r2SCAN run on Gd1 O3 Sc1 in P6_3cm finished: bulk modulus = 158 GPa
r2SCAN, harmonic run on pyrite-type ZnSe2 in Pa-3 finished: highest phonon by r2SCAN = 274 cm⁻¹, lowest phonon among the waves that double the cell (negative if imaginary) by r2SCAN = 53 cm⁻¹, ratio of the lowest phonon gap's upper edge to its lower by r2SCAN (1 if there is no gap) = 1.478
r2SCAN run on Ga2 O7 Si2 in C2/m finished: magnetic moment = 0.0 μB/atom
r2SCAN run on Fe3 Si2 V1 in C2/m, (010)-oriented surface finished: work function = 4.7 eV
r2SCAN run on Sr2CaUO6 in P21/c finished: formation energy = -3.4 eV/atom
r2SCAN run on La1 O2 Y1 in R-3m finished: volume = 21 Å³/atom
PBEsol run on Cu2 Si3 Sr3 in Amm2 finished: volume = 25 Å³/atom
r2SCAN+rVV10 run on Hf1 O4 Si1 in I4_1/amd finished: volume = 11 Å³/atom [lab value: volume 10.73 Å³/atom (diffraction)]
G0W0 with spin-orbit coupling run on La2 Mg1 O12 Sr2 Ti3 in P1 finished: computed band gap = 4.0 eV
r2SCAN run on Ca3 H2 Mg1 in Cmcm finished: volume = 24 Å³/atom
r2SCAN run on Fe1 La2 Mn3 Si4 in P-4m2 finished: bulk modulus = 92 GPa
r2SCAN, from the optical spectrum run on S6 Ta3 Te2 W1 in Imm2 finished: plasma energy of the free electrons = 2.19 eV
r2SCANh run on Ge3 O8 Zn2 in P4_332 finished: static dielectric constant = 9
r2SCAN+rVV10 run on Ag2 Al2 S3 Se1 in C2 finished: magnetic moment = 0.0 μB/atom
r2SCAN+rVV10 run on Mg5Sn2 in P42/mnm finished: formation energy = -0.1 eV/atom
Boltzmann equation in the hybrid HSE06 run on langasite-type Sr3Ga3TaSi2O14, temperature: 300 finished: mean lattice thermal conductivity at 300 K by the Boltzmann equation in HSE06 = 1.49 W/(m K), lattice thermal conductivity in its worst direction at 300 K by the Boltzmann equation in HSE06 = 1.23 W/(m K), ratio of the best direction's lattice thermal conductivity to the worst's at 300 K by the Boltzmann equation in HSE06 = 1.63, mean width of the phonons, as a share of their frequency, at 300 K by the Boltzmann equation in HSE06 = 3.14 %, share of the lattice thermal conductivity that is tunnelling between modes at 300 K by the Boltzmann equation in HSE06 = 31.31 %